According to PET-OMat-S (machine-learned potential), bismuth orthoniobate (BiNbO4) [Cmc21] (ε_[100] = -2%, uniaxial) has a mean atomic volume of 14.7 Å³/atom. When unstrained BiNbO4 (P-1) is measured, the volume is 13.55 Å³/atom (diffraction).

According to MACE-MPA-0 (machine-learned potential), FePt3 [R-3m] has an incompressibility of 247 GPa.